DFT results

| formula | space group | system | observed | method | remark | result |
|---|---|---|---|---|---|---|
| FeBa2O2F2 | I4/mmm | on the lattice of Sr2FeO2F2 | - | HSE06 | - | largest local spin magnetic moment μ_spin 3.550 Bohr magnetons |
| CrSbF6 | R-3 | - | - | PBEsol+SOC | - | largest local spin magnetic moment μ_spin 2.799 Bohr magnetons; largest orbital moment magnitude on any atom 0.043 Bohr magnetons |
| α-O | C2/m | - | - | rVV10 | - | largest local spin magnetic moment μ_spin 0.645 Bohr magnetons |
| InPrSe2 | Amm2 | - | - | HSE06 | - | largest local spin magnetic moment μ_spin 1.927 Bohr magnetons |
| NdCsS2 | P6_3/mmc | at 3 GPa | - | SOGGA | doubtful: the run may have ended in a false, metastable or unconverged electronic or spin state | largest local spin magnetic moment μ_spin 2.881 Bohr magnetons |
| Mg2MnHgTe4 | P3m1 | on the lattice of Mg2CdHgTe4 | - | TASK | - | largest local spin magnetic moment μ_spin 4.582 Bohr magnetons |
| FeCa2O3 | P-3m1 | - | - | LDA | - | largest local spin magnetic moment μ_spin 3.529 Bohr magnetons |
| Ni4Mo | R-3m | - | - | PBEsol+SOC | - | largest local spin magnetic moment μ_spin 0.535 Bohr magnetons; largest orbital moment magnitude on any atom 0.046 Bohr magnetons |
| L12-ordered Pd3Co | - | - | Pd3Co (phase not stated): ordered moment = 2 μB (for Co, neutron diffraction) | r²SCAN | - | largest local spin magnetic moment μ_spin 2.284 Bohr magnetons |
| GdVO4 | I41/a | - | - | HSE06 | - | largest local spin magnetic moment μ_spin 6.956 Bohr magnetons |
| MnZn3Te4 | P-42m | -0.8% biaxial strain in the (110) plane | - | r2SCAN+rVV10 | - | largest local spin magnetic moment μ_spin 4.497 Bohr magnetons |
| rhombohedral FeBiO3 | R3c | -1.5% uniaxial strain along [0001], other dimensions held | unstrained FeBiO3 (R3c): ordered moment = 3.75 μB (for Fe) | TM | doubtful: the cell isn't fully relaxed | largest local spin magnetic moment μ_spin 1.107 Bohr magnetons; E(ε) − E(0) 97.28 meV/atom; axial stress under uniaxial loading (tensile positive) 6.177 GPa |
| AlNiCrTi | F-43m | +1.2% uniaxial strain along [001] | - | r²SCAN | - | largest local spin magnetic moment μ_spin 3.589 Bohr magnetons; E(ε) − E(0) 0.549 meV/atom; axial stress under uniaxial loading (tensile positive) 1.037 GPa |
| MnCd2I5Cl | Cm | +3% uniaxial strain along [100] | - | r²SCAN | - | largest local spin magnetic moment μ_spin 4.538 Bohr magnetons |
| RuLaBa2O6 | R-3 | +2% uniaxial strain along [11-20], other dimensions held | unstrained RuLaBa2O6 (P-1): ordered moment = 1.96 μB (powder, for Ru, neutron diffraction) | PBEsol | not the ground state | largest local spin magnetic moment μ_spin 1.671 Bohr magnetons; E(ε) − E(0) 3.585 meV/atom; axial stress under uniaxial loading (tensile positive) 3.756 GPa |
| Mn2CaAs2 | P-3m1 | +2% biaxial strain in the (0001) plane | - | HSE06 | not the ground state | largest local spin magnetic moment μ_spin 4.616 Bohr magnetons; E(ε) − E(0) 7.300 meV/atom; half-trace of the in-plane stress tensor (compression negative) 2.467 GPa |